vdW-DF-cx gives Ca2N in R-3m an elastic constant C33 of 57.9 GPa, an elastic constant C44 of 4.3 GPa and an elastic constant C66 of 38.0 GPa. GLLB-SC gives antifluorite K₂Se in No. 225 (lattice parameters and atomic positions from r2SCAN+rVV10) a calculated lowest direct bandgap of 5.66 eV. RPBE predicts that CrOCl in No. 59 (remark: it relaxed far from the starting structure) has a spin contribution to the Cr magnetic moment of 2.46 Bohr magnetons. B3LYP gives EuMnO3 in Pnma a net magnetization of 0.40 μB/atom. DFT-PBEsol predicts that SrBi2Nb2O9 in Cmc21 has an E_form of -2.36 eV per atom. SCAN predicts that InVO₄ in No. 63 has a cell volume per atom of 13.4 Å^3/atom. Experimentally, InVO4 (Cmcm) has a volume of 13.53 Å³/atom (diffraction). RPBE predicts that Ni2SiO4 in Fd-3m (remark: in its own antiferromagnetic order) has a net magnetization of 0.00 μB/atom. AM05 gives NdB₆ in No. 221 an E_form of -0.47 eV per atom. As measured, NdB6 (Pm-3m) has a formation enthalpy of -327 kJ/mol (at 298 K). r2SCAN-L gives tetragonal SrC₂ a unit-cell parameter a of 4.079 angstrom and a c lattice constant of 6.776 angstrom. Experiment gives SrC2 (I4/mmm) a = 4.11 Å. revTPSS, Reuss's bound, as under hydrostatic pressure predicts that strontianite (SrCO₃) in No. 62 has a K0 of 56 GPa. When SrCO3 (Pnma) is measured, the bulk modulus is 64 GPa (Brillouin scattering). revPBE predicts that UN in Fm-3m has a cell volume per atom of 14.6 Å^3/atom. When UN (Fm-3m) is measured, the volume is 14.62 Å³/atom (diffraction). RPBE gives Li(H2SeO3)(HSeO3) in Pc (remark: it relaxed far from the starting structure) a unit-cell parameter a of 6.053 angstrom, a unit-cell edge length b of 10.372 angstrom, a c lattice constant of 8.715 angstrom and a crystallographic angle β of 127.21 deg.